Calculated properties

In the lab, Pt3In (Pm-3m) shows a volume of 15.86 Å³/atom (diffraction). When L12 Pt3In in Pm-3m is calculated with PET-OMAD-S (machine-learned potential), the volume is 16 A^3/atom.
When CrCoLa2O6 in R-3 is calculated with DFT (PBEsol), the bulk modulus K is 200 GPa.
When Ba3P2O2Se6 in P-3m1 is calculated with MACE-MPA-0 (machine-learned potential), the volume is 29 A^3/atom.
We ran HISS on Mo4Cr3Nb2 in P-3m1 and found that its calculated bandgap energy is 0.0 eV.
When Cu2Sb-type AlMnGe is calculated with DFT-LDA, the formation energy from the elements is -0.2 eV/atom.
When C10H8Br2Cl2As2Pt in P-1 is calculated with r²SCAN+D3(BJ) (remark: doubtful), the harmonic average of the effective mass of holes over crystal directions is 1.696 m0.
We ran mBEEF on AgErTe2 in P-42_1m (remark: doubtful: the run may have ended in a false, metastable or unconverged electronic or spin state) and found that its DOS near E_F (about ±0.2 eV) is 0.740 states/eV per atom, its spin polarisation in the vicinity of the Fermi level is -78.02 % and its maximum atom-resolved spin moment is 2.583 μB.
We ran DFT (PBEsol) on Fe3Co2Pt6Ni in Amm2 and found that its volume is 13 A^3/atom.
When ordered Mg0.8Hg0.2S in R-3m is calculated with vdW-DF (remark: doubtful: it includes the strain energy of another functional's geometry), the formation energy from the elements is -1.3 eV/atom.
When C8H2Br4O4 in C2/m is calculated with SevenNet-0+D3(BJ) (machine-learned potential), the formation energy from the elements is -0.4 eV/atom.
We ran MACE-MPA-0 (machine-learned potential) on Sc4Co2NiZn in R-3m and found that its elastic stiffness constant C44 is 52.07 GPa, its VRH Poisson's ratio is 0.306, its longitudinal wave speed c_L in a polycrystal is 5.549 km/s, its aggregate shear-wave velocity V_S is 2.936 km/s and its elastic Debye temperature θ_D is 386.5 K.
Experiment gives HfGeO4 (I41/a) a volume of 10.34 Å³/atom (diffraction). When HfGeO4 in I-4m2 is calculated with DFT (PBEsol), the volume is 12 A^3/atom.